At the PET-OMat-S (machine-learned potential) level, SiGe5C6 in P31m shows an average volume per atom of 11.9 Å^3/atom.
At the DFT (PBEsol) level, Ti4CN3 in P4/mmm shows an elastic constant C33 of 625.0 GPa, an elastic constant C44 of 184.3 GPa, a VRH Poisson's ratio of 0.212, a longitudinal wave velocity of the polycrystalline aggregate of 10.26 km s⁻¹, a polycrystalline transverse sound velocity of 6.202 km s⁻¹ and a Θ_D (elastic) of 965.5 K.
At the DFT (PBEsol) level, ordered Sn0.5Si0.5C in #156 shows a theoretical largest gap near E_F of 0.679 eV and a theoretical energy of the lowest unoccupied state relative to the highest occupied state of 0.679 eV.
According to r2SCAN meta-GGA, the (11-20) surface of Sn2SSe in R-3m (8.4 Å film) has a specific surface energy of 0.09 J/m2.
According to DFT (PBE), the (010) surface of ordered Mg0.8Cd0.2O in #71 (8.8 Å film) has an IP of 4.99 eV.
At the DFT (PBE) level, the (11-20) surface of TaVN2 in #187 (5.7 Å film) shows a specific surface energy of 2.85 J/m2.
At the DFT-LDA level, the (100) surface of Ti4CN in C2/m (13.4 Å film) (remark: doubtful: it includes the strain energy of another functional's geometry) shows a specific surface energy of 2.41 J/m2.
According to DFT (PBE), a neutral vacant Ge site (VGe) (next to 1 Ge and 3 Si) in ordered Si0.375Ge0.625 in #111 (under -1% of biaxial strain in the (001) plane, 32-atom cell) has an average outward movement of the atoms coordinating the defect site of -0.363 angstrom and a maximum change in position of a host atom of 0.539 angstrom.
According to HSE06@PBE, the (110) surface of B2 cesium chloride (11.5 Å film) has an IP of 6.43 eV. As measured, CsCl (Pm-3m) has an ionisation energy of 7.71 eV (photoelectric threshold).
At the SCAN level, Al2Ti in #225 (remark: doubtful: it includes the strain energy of another functional's geometry) shows a formation enthalpy of 0.26 eV per atom.
At the DFT (PBEsol) level, an isolated sheet of ZrSn2Se6 (remark: doubtful: the gap is so narrow that the bands may be inverted) shows a direction-averaged hole mass m_h (harmonic mean) of 0.217 m_0.
According to DFT (PBEsol), Li3Mg in #225 has a theoretical density of 0.930 g/cm^3, a mean nearest-neighbour distance of 2.968 angstrom, a lattice parameter along the a axis of 6.855 angstrom, an average distance between Li and its 8 nearest neighbours of 2.968 angstrom and an average distance between Mg and its 8 nearest neighbours of 2.968 angstrom.
According to DFT (PBE), manganese disulfide in #205 has an average volume per atom of 14.0 Å^3/atom.
According to AM05, Cu12AlZnBi2 in P-6m2 (remark: doubtful: it includes the strain energy of another functional's geometry) has a mixing enthalpy with respect to P-6m2 Cu6AlBi and P-6m2 Cu6ZnBi of -0.424 meV/atom.
At the HSE06 hybrid DFT level, the (11-20) surface of PbSiC2 in #156 (6.8 Å film) (remark: doubtful: the step to a band edge, which was taken from another method's bands, may not hold here) shows an IP of 5.09 eV.
According to PBE+D3, an isolated sheet of CuSnO2 (remark: doubtful) has a workfunction of 4.53 eV.
At the DFT-LDA level, the (11-20) surface of ordered ZnSe0.5Te0.5 in #156 (8.3 Å film) shows an IP of 5.72 eV.
At the DFT (PBE) level, the (11-20) surface of InAlNSb in #156 (5.8 Å film) (remark: doubtful) shows an average DOS within approximately ±0.2 eV of the Fermi level of 0.090 states/eV per atom.
At the r2SCAN meta-GGA level, Ga4As3N in #215 shows a theoretical density of 5.538 g/cm^3, a mean nearest-neighbour distance of 2.204 angstrom, a lattice parameter along the a axis of 5.374 angstrom, an average distance between N and its 4 nearest neighbours of 2.072 angstrom and an average distance between As and its 4 nearest neighbours of 2.424 angstrom.
At the PET-OMat-S (machine-learned potential) level, CaPbTe2 in #166 shows a formation enthalpy of -1.02 eV per atom.
At the DFT (PBE) level, the (11-20) surface of MgZnO2 in R-3m (9.1 Å film) shows an IP of 4.87 eV.
According to DFT (PBEsol), a neutral vacant Fe site (VFe) in rhombohedral iron(III) fluoride in #167 (32-atom cell) (remark: not the ground state; doubtful: the moment doesn't fit the electron count, so bands are partly filled on this k-mesh) has a theoretical energy of the lowest unoccupied state relative to the highest occupied state of 0.000 eV.
According to r2SCAN meta-GGA, a (001) film of MgO (about 8 Å thick) has an IP of 5.45 eV.
According to rev-vdW-DF2, substitutional N (NC) (site 1 of 2) in graphite (carbon) in #194 (3.57% N) has a lattice parameter along the a axis of 2.460 angstrom, a unit-cell edge length c of 6.578 angstrom, an average bond length at the dopant site (3 nearest neighbors) of 1.410 angstrom and a relative variation of the volume per atom of -1.365 %.
At the DFT-LDA level, a (110)-oriented film of iron (about 8 Å thick, with Ru for the outermost Fe) shows a workfunction of 5.55 eV.
At the DFT-LDA level, the (11-20) surface of ordered W0.5Mo0.5N in #156 (7.0 Å film) shows a theoretical energy gap of 0.00 eV.
At the DFT (PBEsol) level, ordered LuTa0.5Nb0.5O4 in #3 shows a direction-averaged hole mass m_h (harmonic mean) of 1.719 m_0 and a mixing enthalpy with respect to P2/c LuTaO4 and P2/c LuNbO4 of 0.283 meV/atom.
According to DFT (PBEsol), the (100) surface of W2MoSi6 in #69 (9.1 Å film) has a workfunction of 4.40 eV.
At the r2SCAN meta-GGA level, MgAl in #10 shows an average DOS within approximately ±0.4 eV of the Fermi level of 0.405 states/eV per atom.
At the DFT (PBEsol) level, ScInO3 in #155 shows an elastic constant C44 of 69.80 GPa, a VRH Poisson's ratio of 0.326, a longitudinal wave velocity of the polycrystalline aggregate of 6.904 km s⁻¹, a polycrystalline transverse sound velocity of 3.511 km s⁻¹ and a Θ_D (elastic) of 509.4 K.
According to rev-vdW-DF2, an isolated sheet of iron oxychloride in #59 (2 layers) has a cleavage energy E_cl of 0.23 J/m2.
According to DFT (PBEsol), chalcopyrite CuTlSe2 has an average volume per atom of 25.2 Å^3/atom. Measurements on it find a volume of 24.81 Å³/atom (diffraction).